Computed values

compound & symmetry & system & theory & remark & result & measured \\
\hline
ordered Bi2S1.5Te1.5(010) & Cm, No. 8 & 6.3 Å film & PBEsol & doubtful: the cell's symmetry or starting geometry may have kept it from a lower structure & computed bandgap energy 0.7 eV & bulk Bi2S1.5Te1.5 (alloy, R-3m): band gap = 0.2 eV (ARPES at 10-80 K) \\
Cd3 Mg3 S5 Te1 & P31m, No. 157 & - & LDA & - & electron band mass 0.16 m_e & - \\